DFT results

Task: estimate the r2SCAN+rVV10 result for KLaGeSe4 [P21].
Answer: atomic volume 29.4 Å^3/atom

Task: estimate the r2SCAN+rVV10, against HSE06's band edges result for interstitial H in Sr2(O2)F2 [C2/m].
Answer: min(E_T − E_V, E_C − E_T) for the deepest defect level 2.05 eV, E_A − E_V 2.05 eV and ΔE_form(H_i, q = +1) at the VBM -0.16 eV

Q: What does r2SCAN give for a (221)-oriented L12 DyAl3 surface?
A: The surface energy is 1.21 J m⁻².

Q: What does r2SCAN give for a (332)-oriented Ho3Co4Ga4 surface [#217] (no spin)?
A: The surface energy is 1.70 J m⁻².

Task: estimate the r2SCAN result for monocalcium aluminate [#11].
Answer: shear modulus G 100 GPa and elastic modulus (E) 251 GPa

Task: estimate the r2SCAN result for NaCaPt2Ge [#9].
Answer: ΔH_f -0.80 eV atom⁻¹

Task: estimate the RPBE result for a (112)-oriented V6CoPd surface [#123] (slab: large).
Answer: ΔE_ads(CO) at the RPBE level -1.989 eV

Q: What does r2SCAN give for MnGa35N36 [Cm]?
A: The density ρ is 6.07 g/cm^3, the energy relative to the most stable decomposition products is 18 meV atom⁻¹ and the E_coh is 4.45 eV atom⁻¹.

Q: What does r2SCAN give for La13Ga2 [P-1]?
A: The shear modulus G is 12 GPa and the elastic modulus (E) is 32 GPa.

Q: What does r2SCAN+rVV10 give for Pt3Bi4Se2 [#157]?
A: The density ρ is 11.88 g/cm^3, the energy relative to the most stable decomposition products is 68 meV atom⁻¹, the E_coh is 4.06 eV atom⁻¹ and the D(E_F) is 0.32 per eV per atom.

Task: estimate the HSE06 result for Ba24CrW7O48 [#225].
Answer: atomic volume 17.1 Å^3/atom

Q: What does HSE06 give for Zn2InSbO6 [#146]?
A: The calculated minimum direct band gap is 3.06 eV and the bandgap calculated with spin–orbit coupling (SOC) is 3.06 eV.

Task: estimate the r2SCAN+rVV10 result for CdSe [P3221].
Answer: ΔH_f -0.67 eV atom⁻¹
Experimentally, CdSe (α, P63mc) has a formation enthalpy of -139 kJ/mol, or -0.7203 eV/atom (298.15 K, from vapour pressure at 813-1013 K, Knudsen effusion).

Task: estimate the r2SCAN result for a (102)-oriented DyPt2Ge2 surface [#139] (remark: perhaps lowered by a distortion).
Answer: surface energy 0.89 J m⁻²

Q: What does r2SCAN+rVV10 give for zinc nitride [#206]?
A: The calculated band gap is 0.13 eV.
As measured, Zn3N2 (Ia-3) has an optical gap of 1.52 eV (film, direct transition assumed, optical absorption).

Q: What does r2SCAN+rVV10 give for Na2CdS2 [#156]?
A: The density ρ is 3.40 g/cm^3, the energy relative to the most stable decomposition products is 37 meV atom⁻¹ and the E_coh is 3.02 eV atom⁻¹.

Task: estimate the r2SCAN result for a neutral N vacancy in YTi2N2 [Immm].
Answer: M_tot(with vacancy) − M_tot(pristine) 0.00 μ_B

Q: What does r2SCAN give for Ni2Pt [#141]?
A: The mean energy for a set of vacant lattice sites is 1.18 eV.

Q: What does HSE06 with spin-orbit coupling where it matters, averaged at 300 K, over all directions give for yttrium sesquiselenide [#70]?
A: The average hole effective mass (HSE06) is 0.71 m₀.

Q: What does r2SCAN give for LiCa3RuO6 [#167]?
A: The atomic volume is 11.9 Å^3/atom.

Task: estimate the the study of adsorption in BEEF-vdW (on RPBE's structures) result for the (100) surface of Nb2O2F3 [C2/c].
Answer: σ_BEEF-vdW(ΔE_ads(H)) 0.21 eV

Task: estimate the r2SCAN+rVV10 result for Y5SiSe5 [#12].
Answer: shear modulus G 44 GPa and elastic modulus (E) 109 GPa

Q: What does HSE06 give for KAgTeS3 [#14]?
A: The calculated band gap is 2.73 eV.
Experiment gives KAgTeS3 (β) a band gap of 2.4 eV.

Task: estimate the r2SCAN result for a (130)-oriented Lu15YO16Se8 surface [#8].
Answer: surface energy 0.90 J m⁻²

Task: estimate the r2SCAN+U result for Fe2BP3O12 [#176].
Answer: ΔH_f -2.33 eV atom⁻¹

Q: What does DD-r2SCANH with spin-orbit coupling give for BaCu2GeS4 [#152]?
A: The calculated band gap is 2.48 eV.
Measurements on it find a band gap of 2.49 eV (UV-vis diffuse reflectance).

Task: estimate the the study of a defect (r2SCAN, against HSE06's band edges) result for substitutional ruthenium on the vanadium site in Bi24V2O41 [#16].
Answer: formation energy of the defect with the Fermi level at mid-gap, under growth conditions that favour it 1.23 eV

Task: estimate the r2SCAN result for ordered Ga0.75Al0.25P [#121].
Answer: atomic volume 20.3 Å^3/atom

Q: What does DD-r2SCANH with spin-orbit coupling give for KBaBiWO6 [#216]?
A: The calculated band gap is 3.03 eV.

Q: What does PBEsol give for Sr3Cu8Sn4 [#186]?
A: The shear modulus G is 35 GPa and the elastic modulus (E) is 91 GPa.

Task: estimate the r2SCAN+rVV10 result for La2Pt3Ge [#25].
Answer: density ρ 11.60 g/cm^3, E_coh 6.28 eV atom⁻¹ and D(E_F) 0.48 per eV per atom

Task: estimate the RPBE result for a (110)-oriented Co2ZnSi surface [#225].
Answer: ΔE_H (RPBE) -0.58 eV, ΔE_ads(OH) at the RPBE level 0.20 eV and relative adsorption energy E_ad(H) − E_ad(OH) at the RPBE level -0.78 eV